Within AM05, CsRbAu2 (space group P4/mmm) is found to have a computed Eg of 0.61 eV.

Within PBEsol, WTa3N4 (space group P-6m2) is found to have a Debye characteristic temperature from elastic data of 578.1 K.

B2 CoSc was studied in LDA, where its average volume per atom equals 14.0 Å³ per atom. When it is measured, the volume is 15.55 Å³/atom (diffraction).

W2NiCoSb4 (space group P-3m1) was studied in PBEsol, where its electronic density of states near the Fermi level (within about 0.2 eV) equals 0.468 states/eV per atom, its G_Hill equals 74.89 GPa, its isotropic Young's modulus in the Voigt–Reuss–Hill (VRH) scheme equals 193.2 GPa, its elastic stiffness c11 equals 210.1 GPa, its elastic stiffness c12 equals 103.8 GPa and its elastic stiffness c13 equals 129.1 GPa.